Calculated properties

* Co (No. 225): GGA-PBEsol volume 10.4 Å³ per atom; vs observed: volume 11.17 Å³/atom (diffraction)
* Ti2HfCN2 (P3m1): GGA-PBE calculated Eg 0.00 eV
* ScGaAlN₃ (No. 156): GGA-PBE volume 9.9 Å³ per atom
* AgGaS₂ (No. 160): WC volume 18.7 Å³ per atom; vs observed: AgGaS2 (I-42d): volume 21.15 Å³/atom (diffraction)